First-principles data

1. CdI2-type CoBr2: optB86b-vdW spin magnetic moment of Co 2.43 μB [measured: ordered moment 2.86 μB (for Co, 4.2 K)]
2. Nb2K4S11 [Pca2_1]: revPBE ΔE_f -0.9 eV per atom
3. TiCl4 [P2_1/c]: PBE0 average volume per atom 41 Å³ per atom [measured: volume 29.62 Å³/atom (150 K, diffraction)]
4. β-GaS: BEEF-vdW elastic tensor component C33 26.5 GPa, elastic tensor component C44 3.5 GPa, elastic tensor component C66 37.4 GPa [measured: C33 36 GPa (295 K, ultrasound), C44 13.3 GPa (β, neutron scattering), C66 44.3 GPa (Brillouin scattering by Polian et al.)]
5. CaGeO3 perovskite [Pnma]: MS2 calculated smallest direct gap 2.66 eV
6. SnMn3 [P6_3/mmc]: vdW-DF3-opt2 (remark: in its own antiferromagnetic order) net magnetic moment μ 0.0 μ_B/atom
7. CaC2-type KO2: DFT-HSE06 average volume per atom 18 Å³ per atom [measured: volume 18.16 Å³/atom (diffraction)]
8. Sn2Ir [Fm-3m]: SCAN ΔE_f -0.4 eV per atom